Computed values

Within rSCAN, PbBi2TiO6 (R3) is found to have a calculated largest energy gap near the Fermi level of 2.401 eV and a calculated occupied-unoccupied gap of 2.401 eV.
ordered Ga0.5Al1.5O3 (Cm) was studied in DFT (PBE), where its calculated largest energy gap near the Fermi level equals 3.661 eV and its calculated occupied-unoccupied gap equals 3.661 eV. In experiments on Ga0.5Al1.5O3 (alloy, R-3c), the band gap is 7.88 eV (film, XPS energy-loss onset).
Germanium on the arsenic site in ordered AlAs0.5Sb0.5 (P-4m2) (sublattice concentration 1/8) was studied in TPSS, where its calculated largest energy gap near the Fermi level equals 0.791 eV and its calculated occupied-unoccupied gap equals 0.000 eV.
Within r2SCAN meta-GGA, SnSi5 (P3m1) is found to have a calculated largest energy gap near the Fermi level of 0.235 eV and a calculated occupied-unoccupied gap of 0.235 eV.
TiSnS4 (P-3m1) (-1.2% biaxial strain in the (0001) plane) was studied in PBE+D3(BJ), where its calculated largest energy gap near the Fermi level equals 0.236 eV and its calculated occupied-unoccupied gap equals 0.236 eV.
Within HSEsol, zinc on the gallium site in a sheet of ordered Ga0.5Al0.5Te (biaxial ε∥ = -0.8%, doping level 1 in 9) is found to have a calculated largest energy gap near the Fermi level of 1.605 eV, a calculated occupied-unoccupied gap of 0.412 eV and a maximum site-projected spin moment of 0.106 μ_B.
Neutral antisite hafnium on the zirconium sublattice (site 1 of 2) in Zr2HfSiO8 (Cmm2) (24-atom supercell) was studied in DFT (PBE), where its calculated largest energy gap near the Fermi level equals 2.599 eV and its calculated occupied-unoccupied gap equals 2.599 eV.
Within HSE06 hybrid DFT, a freestanding sheet of BiInBr6 (with +2.4% equibiaxial strain applied in the sheet plane) is found to have a calculated largest energy gap near the Fermi level of 3.980 eV and a calculated occupied-unoccupied gap of 3.980 eV.
arsenic telluride (C2/m) was studied in DFT-LDA, where its calculated largest energy gap near the Fermi level equals 0.342 eV. Experimentally, it has a band gap of 1.0 eV (monoclinic, 0 K).
Within SCAN, rock-salt lead telluride is found to have a calculated largest energy gap near the Fermi level of 0.851 eV and a calculated occupied-unoccupied gap of 0.851 eV. In experiments on PbTe (Fm-3m), the band gap is 0.31 eV (direct).
WMo3S6Se2 (P3m1) was studied in PBE0@PBE, where its calculated largest energy gap near the Fermi level equals 1.615 eV and its calculated occupied-unoccupied gap equals 1.615 eV.
Within GFN1-xTB (tight binding), a neutral missing carbon atom (site 6 of 8) in ordered Sn0.125Si0.875C (Pm) (32-atom supercell) is found to have a calculated largest energy gap near the Fermi level of 0.503 eV and a calculated occupied-unoccupied gap of 0.503 eV.
Within SCAN, Al2InGaO6 (R3) is found to have a calculated largest energy gap near the Fermi level of 3.845 eV and a calculated occupied-unoccupied gap of 3.845 eV.
Mg2CdZn3O6 (Cm) was studied in DFT (PBEsol), where its calculated largest energy gap near the Fermi level equals 1.086 eV and its calculated occupied-unoccupied gap equals 1.086 eV.
Within DFT (PBEsol), chlorine on the tellurium site (site 2 of 3) in a sheet of Bi2Sb2Se3Te3 (sublattice concentration 1/6) is found to have a calculated largest energy gap near the Fermi level of 0.292 eV and a calculated occupied-unoccupied gap of 0.000 eV.
Within DFT (PBE), a neutral Sn-on-Mg antisite in MgZnSn2O6 (R3) (40-atom cell) is found to have a calculated largest energy gap near the Fermi level of 1.529 eV and a calculated occupied-unoccupied gap of 0.607 eV.